Calculated properties

Calculations on V₄SnTe (I4mm) with DFT-r2SCAN yield a volume of 18.3 Å3/atom.
Calculations on Na₂(NH₃)H₂ (Cm) with r²SCAN+rVV10 yield a volume of 11.8 Å3/atom.
With DFT-r2SCAN, we obtain for Ag₄P₂O₇ (P1) a volume of 13.7 Å3/atom.
Calculations on OsSbTe (P2₁/c) with DFT-r2SCAN yield a volume of 22.5 Å3/atom.
Calculations on Cs₃BO₃ (P6₃/m) with r²SCAN+rVV10 yield a volume of 22.9 Å3/atom.
Calculations on NaBaNbO₄ (P3̄m1) with DFT-PBE yield a volume of 17.6 Å3/atom.
Calculations on HgBeF₄ (Cmcm) with DFT-HSE06 yield a volume of 14.3 Å3/atom.
Calculations on Na₂HgO₂ (I4/mmm) with DFT-PBE yield a volume of 16.2 Å3/atom. As measured, it has a volume of 15.58 Å³/atom (diffraction).
Calculations on Al₃V(OH)₁₂ (P1) with r²SCAN+rVV10 yield a volume of 6.8 Å3/atom.
With DFT-r2SCAN, we obtain for Fe₃P (I4̄) a volume of 11.4 Å3/atom.
Calculations on MgP₄ (P4₁2₁2) with LAK yield a volume of 20.0 Å3/atom. Experimentally, MgP4 (P21/c) has a volume of 19.46 Å³/atom (diffraction).
With DFT-r2SCAN, we obtain for Hf₆C₅ (P3̄m1) a volume of 13.6 Å3/atom.
Calculations on Ba₂ZrSnO₆ (Fm3̄m) (ISPIN = 1) with DFT-r2SCAN yield a volume of 14.5 Å3/atom.
With DFT-r2SCAN, we obtain for Na₆Ga₅As₅O₃ (R3m) a volume of 19.0 Å3/atom.
With r²SCAN+rVV10, we obtain for KAt (Pm-3m) a volume of 41.3 Å3/atom.
Calculations on CuMn₂O₅ (P1̄) with r²SCAN+U yield a volume of 10.1 Å3/atom.
Calculations on BaCdTe2 (Pnma) (no spin) with r²SCAN+rVV10 yield a volume of 36.1 Å3/atom.
Calculations on SrZn₂ (Fd3̄m) with DFT-r2SCAN yield a volume of 22.3 Å3/atom. As measured, SrZn2 (Imma) has a volume of 24.28 Å³/atom (diffraction).
With DFT-r2SCAN, we obtain for TiAu₂Cd (Fm3̄m) a volume of 17.6 Å3/atom.
Calculations on Li₇Al (Pm3̄) with DFT-PBE yield a volume of 18.3 Å3/atom.
With r²SCAN+rVV10, we obtain for Na₂Sn₃Br₈ (C2/m) a volume of 31.8 Å3/atom.
With r²SCAN+rVV10, we obtain for CsBiSe2 (R-3m) a volume of 33.5 Å3/atom.
With DFT-r2SCAN, we obtain for Bi₂CuGeO₆ (C2/c) a volume of 15.3 Å3/atom.
Calculations on Tb₄Ni₅Ga₃ (Pm) with DFT-PBE yield a volume of 17.8 Å3/atom.
With DFT-r2SCAN, we obtain for La₂Pt₆Au (R3̄m) a volume of 19.4 Å3/atom.
With r²SCAN+D4, we obtain for HTeOF₅ (P2₁) a volume of 12.7 Å3/atom.
Calculations on SrFeGe2O6 (C2/c) with r²SCAN+U yield a volume of 12.8 Å3/atom.
Calculations on MgIrO₃ (P1̄) with r²SCAN+rVV10 yield a volume of 10.4 Å3/atom.
With DFT-r2SCAN, we obtain for Li2B4O7 (C2) a volume of 9.6 Å3/atom. When Li2B4O7 (I41cd) is measured, the volume is 8.89 Å³/atom (diffraction).
Calculations on VTcOsP (I4̄) with DFT-r2SCAN yield a volume of 13.1 Å3/atom.
Calculations on Mn2TeI2 (Cc) with DFT-r2SCAN yield a volume of 31.0 Å3/atom.
Calculations on KVO3 (Pbcm) with DFT-PBE yield a volume of 16.8 Å3/atom. Measurements on KVO3 (Pbcm) find a volume of 15.87 Å³/atom (diffraction).